ZrMnIr (space group Imma) / DFT (PBEsol) / volume: 15.4 Å³ per atom
ordered Rb0.5K0.5Br0.5I0.5 (space group P4/mmm, tetragonal), -1.6% biaxial strain in the (110) plane / DFT (PBEsol) / volume: 40.9 Å³ per atom
Zr2Nb2FeCo (space group P4212, tetragonal) / PET-OMat-S (machine-learned potential) / volume: 17.0 Å³ per atom
WIrO4 (space group Cmmm, orthorhombic), -1% biaxial strain in the (100) plane / DFT (PBEsol) / volume: 10.8 Å³ per atom
lithium niobite (space group P63/mmc, hexagonal), -3.6% uniaxial strain along [11-20] / HSE06 hybrid DFT / volume: 9.2 Å³ per atom [experimental value: unstrained LiNbO2 (P63/mmc): volume 9.66 Å³/atom (diffraction)]
scheelite strontium tungsten oxide, -1.5% uniaxial strain along [110] / PET-OMat-S (machine-learned potential) / volume: 15.2 Å³ per atom
Ba3LaAg4 (space group R-3m, rhombohedral) / PET-OMAD-S (machine-learned potential) / volume: 30.6 Å³ per atom
NbMo2CrN2 (space group P4mm) / SevenNet-0 (machine-learned potential) / volume: 12.1 Å³ per atom